DFT results

tetragonal rutile SnO2; PBEsol; lattice parameter a: 4.762 Å; unit cell dimension c: 3.206 Å; ρ: 6.885 g/cm3; mean distance to the closest neighbouring atom: 2.062 Å; average bond length from Sn to its 6 closest atoms: 2.065 Å; vs observed: a = 4.72, c = 3.18 Å (powder, room-temperature XRD), density 6.95 g/cm³ (298 K)
SnMg2Br6 [C2/m, No. 12], 2D sheet, 1 monolayer; r2SCAN+D3(BJ); CBM depth below vacuum: 3.37 eV